Computed values

Measurements on K (Im-3m) find a volume of 71.77 Å³/atom (66 K, diffraction). DFT-PBE predicts that hcp potassium has a volume of 73.7 Å³ per atom.
DFT-PBE gives AlGa3P4 (P-43m) (+1.2% biaxial strain in the (001) plane) a volume of 21.5 Å³ per atom.